Computed values

spinel MgGa2O4, ε_biax = -3% in the (001) plane; HSE06@PBE; calculated band gap: 5.06 eV
cubic spinel CdIn2O4, ε_biax = -1% in the (110) plane; DFT (PBE); volume: 14.3 Å³/atom [measured: unstrained CdIn2O4 (Fd-3m): volume 13.75 Å³/atom (diffraction)]
ordered Mg0.25Zn0.75O (I-42m), ε_biax = +2.4% in the (001) plane; DFT (PBEsol); strain perpendicular to the (001) plane: -3.928 %
C1b MnPtSb; MACE-MPA-0 (machine-learned potential); frequency of the lowest Γ-point optical mode (negative values denote imaginary frequencies): 152.9 cm⁻¹